DFT results

In the lab, Sn (Fd-3m) shows a bulk modulus of 43 GPa (diamond cubic (alpha)).
Task: estimate the DFT (PBEsol) result for alpha-tin.
Answer: bulk modulus B_0 43 GPa

In the lab, SiC (phase not stated) shows a shear modulus of 168 GPa (298 K). In the lab, SiC (α, P63mc) shows a Young's modulus of 400 GPa (ceramic, sintered).
Q: What does DFT (PBEsol) give for SiC (R-3m)?
A: The shear modulus (VRH average) is 159.7 GPa, the Hill-averaged Young's modulus is 377.9 GPa, the C11 is 466.1 GPa, the C12 is 80.32 GPa and the C13 is 49.00 GPa.

Task: estimate the DFT (PBE) result for SiGe (#194).
Answer: average DOS within approximately ±0.2 eV of the Fermi level 0.371 states/eV per atom, average Fermi velocity 11.17 10⁵ m/s, shear modulus (VRH average) 26.57 GPa, Hill-averaged Young's modulus 71.05 GPa, energy per atom referenced to the P3m1 structure 312.9 meV/atom and Voigt-Reuss-Hill Poisson ratio ν_VRH 0.337

Q: What does DFT (PBEsol) give for Sn₅Au₆Ag (#156)?
A: The average DOS within approximately ±0.4 eV of the Fermi level is 0.395 states/eV per atom.

Q: What does SevenNet-0 (machine-learned potential) give for SnSiO₄ (#9)?
A: The lowest zone-center optical phonon frequency (negative if imaginary) is 70.55 1/cm.

Task: estimate the DFT (PBEsol) result for Li2NbAsO6 (R3).
Answer: volumetric mass density 4.499 g cm⁻³, ⟨d_NN⟩ 1.899 angstrom, unit-cell parameter a 5.042 angstrom, unit-cell edge length c 13.97 angstrom and mean bond length between the As site and its 6 nearest neighbours 1.856 angstrom

When CaSb2O6 (P-31m) is measured, a = 5.24, c = 5.022 Å (294 K, diffraction).
Q: What does DFT (PBEsol) give for PbSb2O6-type CaSb2O6 (P-31m)?
A: The volumetric mass density is 5.215 g cm⁻³, the ⟨d_NN⟩ is 2.048 angstrom, the unit-cell parameter a is 5.270 angstrom, the unit-cell edge length c is 5.025 angstrom and the mean bond length between the Ca site and its 6 nearest neighbours is 2.395 angstrom.

Q: What does revPBE+D3(BJ) give for InAl6 (C2/m) (remark: doubtful: the k-mesh, or the interpolation on it, may be too coarse)?
A: The average DOS within approximately ±0.2 eV of the Fermi level is 0.394 states/eV per atom.

Q: What does PET-OMat-S (machine-learned potential) give for Sn₃SiC₂ (#156) (remark: doubtful: it includes the strain energy of another functional's geometry)?
A: The heat of formation is 0.49 eV per atom.

Q: What does PET-OMAD-S+D3(BJ) (machine-learned potential) give for BaLi2S2 (P-3m1)?
A: The bulk modulus B_0 is 44 GPa.

In experiments on unstrained Zn2CaSb2 (P-3m1), the volume is 25.50 Å³/atom (diffraction).
Q: What does PET-MAD-S 1.6 (machine-learned potential) give for Zn₂CaSb₂ (#164) (+1.5% biaxial strain in the (0001) plane)?
A: The atomic volume is 26.0 A^3/atom.

In experiments on YTaO4 (C2/c), the band gap is 5.0 eV (transmittance).
Q: What does HSE06 hybrid DFT give for scheelite-type yttrium tantalate?
A: The calculated lowest direct band-gap energy E_dir is 6.258 eV.

Task: estimate the DFT (PBE) result for AgCo (#38).
Answer: average DOS within approximately ±0.4 eV of the Fermi level 1.057 states/eV per atom, degree of spin polarisation around E_F -70.43 % and largest local magnetic moment (spin contribution) 1.792 Bohr magnetons

Q: What does PET-MAD-S 1.6 (machine-learned potential) give for Si₅C₃Ge₂ (#160)?
A: The shear modulus (VRH average) is 78.25 GPa, the Hill-averaged Young's modulus is 196.0 GPa, the C11 is 213.3 GPa, the C12 is 55.57 GPa, the C13 is 91.47 GPa and the C33 is 324.2 GPa.

Task: estimate the DFT (PBE) result for CrTa₂B₂ (#127).
Answer: magnetic moment 0.00 μB per atom

Q: What does HSE06@PBE give for Ba₂STe (#166) (-1.5% biaxial strain in the (0001) plane)?
A: The calculated lowest direct band-gap energy E_dir is 2.585 eV.